Q: What does OFR2 give for β-elemental tin in I41/amd (-0.8% (100) biaxial strain)?
A: The atomic volume is 27 Å³ per atom.
In the lab, unstrained Sn (I41/amd) shows a volume of 27.06 Å³/atom (298 K, diffraction).

Task: estimate the r2SCAN result for orthorhombic barium strontium magnesium phosphide (BaSrMgP2) in Cmc21.
Answer: atomic volume 29 Å³ per atom

Task: estimate the PET-MAD-S 1.6 (machine-learned potential) result for orthorhombic Si2CSn in Fmm2 (+2.4% (001) biaxial strain).
Answer: atomic volume 19 Å³ per atom

Task: estimate the SevenNet-0 (machine-learned potential) result for cubic cesium rubidium selenide (CsRbSe) in F-43m.
Answer: atomic volume 48 Å³ per atom